Computed values

According to HSE06 hybrid DFT, anti-Ruddlesden-Popper Ca4OP2 has a calculated E_g (direct) of 2.329 eV.
At the DFT (PBE) level, a two-dimensional structure of HfSSe shows an electron affinity of 4.98 eV.
Experiment gives unstrained SnO (P4/nmm) a band gap of 0.7 eV (indirect, optical absorption). At the HSE06@PBE level, tin monoxide (Pmn2_1, orthorhombic) (-0.5% biaxial strain in the (010) plane) shows a calculated energy band gap of 2.00 eV.
At the SCAN level, Hg2Sb2O5 (P-3m1) shows a mean density of states in a window of roughly ±0.2 eV centred on E_F of 0.172 states/eV per atom.
According to DFT (PBEsol), C2InLa6Zn (P4/mmm, tetragonal) has a volume per atom of 27.2 Å³/atom.
At the DFT (PBEsol) level, Ag2CoCu (Pmm2, orthorhombic) (+3% biaxial strain in the (001) plane) shows a largest Co–ligand distance in the first coordination shell of 2.758 Å and a relative change in the (001) interplanar spacing of -2.962 %.
In experiments on TeO2 (P42/mnm), a = 4.799, c = 3.778 Å (diffraction). In experiments on TeO2 (α (paratellurite), P41212), the density is 6 g/cm³ (single crystal). At the DFT (PBEsol) level, rutile-type tellurium dioxide shows a mass density of 6.141 g/cm3, a mean nearest-neighbor separation of 2.156 Å, a lattice parameter a of 5.047 Å, a lattice parameter c of 3.389 Å and a shortest Te nearest-neighbor distance of 2.156 Å.
According to PET-OMat-S (machine-learned potential), Ge2Si3Sn (P3m1, trigonal) (+1.2% biaxial strain in the (0001) plane) has an E_strain of 3.092 meV atom⁻¹ and a mean in-plane stress (negative in compression) of 1.690 GPa.